First-principles data

Formula, Space group, System, experiment, Functional, V/N [A^3/atom]
CuSc₂O, No. 160, -, -, DFT-r2SCAN, 14.6
NbWAlCu, No. 25, -, -, PET-OMat-S (machine-learned potential), 15.5
Au₅Ag, No. 187, -, -, DFT-r2SCAN, 17.5
Ti₄Ni₄In₂BiSb, No. 82, "(001) biaxial strain, ε = -1.5%", -, SOGGA11, 18.3
ZrRuAuZn, No. 47, -, -, SevenNet-l3i5 (machine-learned potential), 16.9
CuIrGa₂, No. 225, -, -, DFT (LDA), 13.3
Al6PAs5, P-4m2, at 1 GPa, -, TM, 21.9
Heusler HfCu₂Al, No. 225, -, -, optB88-vdW, 15.1
Hf₄CN₃, No. 38, -, -, DFT-PBEsol, 12.0
wurtzite CdO, No. 186, -, CdO (Fm-3m): volume = 12.94 Å³/atom (diffraction), SCAN+rVV10, 16.2
Au2Bi2O2SSe, P4mm, -, -, vdW-DF2, 21.0
Sr₂NbO₄, No. 139, -, -, DFT-PBEsol, 14.3